{"compound": "α-lithium oxide", "method": "LDA", "K_0 [GPa]": 94, "experiment": "bulk modulus 82 GPa (300 K, from elastic constants by inelastic neutron scattering)"}
{"compound": "HfSi3CGe3", "space_group": "R3m", "method": "PET-OMat-S (machine-learned potential)", "formation enthalpy [eV/atom]": 0.03}
{"compound": "Sn4Te3Se", "space_group": "C2", "method": "r2SCAN", "formation enthalpy [eV/atom]": -0.12}
{"compound": "MoW3C4", "space_group": "Cmm2", "method": "r2SCAN", "lattice parameter a [Å]": 5.663, "b lattice parameter [Å]": 5.821, "c-axis lattice parameter [Å]": 5.046, "density ρ [g/cm³]": 13.89, "mean distance to the closest neighbouring atom [Å]": 2.195}
{"compound": "CaLiBN2", "space_group": "I-4m2", "method": "PET-OMAD-S (machine-learned potential)", "atomic volume [Å³/atom]": 15.9}
{"compound": "NbAs (niobium arsenide)", "space_group": "I41md", "method": "rev-vdW-DF2", "atomic volume [Å³/atom]": 17.5, "experiment": "volume 17.39 Å³/atom (diffraction)"}
{"compound": "Ga2Ti6O", "space_group": "Fm-3m", "method": "LDA", "formation enthalpy [eV/atom]": -1.02}
{"compound": "Al3Co", "space_group": "P63/mmc", "method": "EAM (force field)", "lowest optical-branch frequency at the BZ center (negative for an imaginary mode) [cm-1]": 30.55}
{"compound": "NbMoS4", "space_group": "Pm", "method": "rVV10", "N(E) within ~0.4 eV of E_F [states/eV per atom]": 0.560, "maximum phonon frequency at Γ (simulation cell) [cm-1]": 374.9}
{"compound": "ZrTiSi", "space_group": "P4/nmm", "method": "mBEEF", "remark": "doubtful: it includes the strain energy of another functional's geometry", "formation enthalpy [eV/atom]": -0.76}
{"compound": "PdSiSO2", "space_group": "Pmma", "system": "at 4 gigapascals", "method": "rVV10", "remark": "without LO-TO splitting", "highest optical phonon frequency at Γ [cm-1]": 969}
{"compound": "InAlSi2O7", "space_group": "C2", "method": "r2SCAN", "remark": "without LO-TO splitting", "highest optical phonon frequency at Γ [cm-1]": 1093}
{"compound": "zinc-blende BeS", "space_group": "F-43m", "system": "+2% biaxial strain in the (110) plane, other dimensions held", "method": "r2SCAN", "theoretical bandgap energy [eV]": 3.56, "experiment": "unstrained BeS (F-43m): band gap 5.5 eV"}
{"compound": "Al3Ag2Y", "space_group": "P6/mmm", "method": "BLYP", "N(E) within ~0.2 eV of E_F [states/eV per atom]": 0.304}
{"compound": "Ru2W2CN", "space_group": "Imm2", "method": "PET-OMAD-S (machine-learned potential)", "formation enthalpy [eV/atom]": 0.13}
{"compound": "Al4Pb", "space_group": "I4/m", "method": "TPSS", "N(E) within ~0.2 eV of E_F [states/eV per atom]": 0.437}
{"compound": "Cu2Y3", "space_group": "Cmmm", "method": "r2SCAN", "lattice parameter a [Å]": 4.475, "b lattice parameter [Å]": 14.11, "c-axis lattice parameter [Å]": 3.830, "density ρ [g/cm³]": 5.409, "mean distance to the closest neighbouring atom [Å]": 2.746}
{"compound": "Bi2CdK4", "space_group": "R-3m", "method": "WC", "lowest optical-branch frequency at the BZ center (negative for an imaginary mode) [cm-1]": 15.93}
{"compound": "LiNa4I5", "space_group": "Immm", "method": "PET-OMat-S (machine-learned potential)", "lowest optical-branch frequency at the BZ center (negative for an imaginary mode) [cm-1]": -98.90}
{"compound": "In4AlP3N2", "space_group": "Cm", "method": "HISS", "harmonic mean of the directional hole effective masses [m₀]": 0.431}
{"compound": "ScK3Cl6", "space_group": "R-3", "system": "ε_[0001] = +0.8%, uniaxial", "method": "MACE-MPA-0 (machine-learned potential)", "remark": "without LO-TO splitting", "highest optical phonon frequency at Γ [cm-1]": 267}
{"compound": "NiSc2As", "space_group": "Amm2", "system": "-3% (001) biaxial strain", "method": "PBEsol+DMFT", "largest long-lived d-shell local moment in the paramagnetic state [Bohr magnetons]": 0.050, "maximum instantaneous local moment of a d shell [Bohr magnetons]": 1.017, "quasiparticle mass enhancement": 1.070}
{"compound": "Bi2ScLi3", "space_group": "P-3m1", "method": "PET-OMat-S (machine-learned potential)", "formation enthalpy [eV/atom]": -0.56}
{"compound": "Sr4SbAs", "space_group": "Cmcm", "method": "PBEsol0", "atomic volume [Å³/atom]": 34.2}
{"compound": "TiSi2C3", "space_group": "P3m1", "method": "PET-OMat-S (machine-learned potential)", "remark": "without LO-TO splitting", "highest optical phonon frequency at Γ [cm-1]": 794}
{"compound": "EuLa3Po4", "space_group": "Pm-3m", "method": "PBEsol", "magnetization M [μB/atom]": 0.88}
{"compound": "LuNa3Br6", "space_group": "R3", "method": "WC", "atomic volume [Å³/atom]": 30.3}
{"compound": "Sc3GeTe2", "space_group": "Immm", "method": "PET-OMAD-S (machine-learned potential)", "atomic volume [Å³/atom]": 23.1}
{"compound": "Pb3CaF8", "space_group": "Pm-3m", "method": "r2SCAN", "remark": "doubtful", "harmonic mean of the directional hole effective masses [m₀]": 2.458}
{"compound": "In6ZrMg", "space_group": "P4/mmm", "method": "HSE06", "N(E) within ~0.2 eV of E_F [states/eV per atom]": 0.444}
{"compound": "SrH2PbO2Br2", "space_group": "Cm", "method": "PBEsol", "conduction-band effective mass [m₀]": 0.53}
{"compound": "PdPtAgGa", "space_group": "I4/mmm", "system": "+2% biaxial strain in the (001) plane, other dimensions held", "method": "MACE-MPA-0 (machine-learned potential)", "elastic strain energy [meV atom⁻¹]": 9.460, "mean in-plane stress σ_∥ (positive = tensile) [GPa]": 4.535}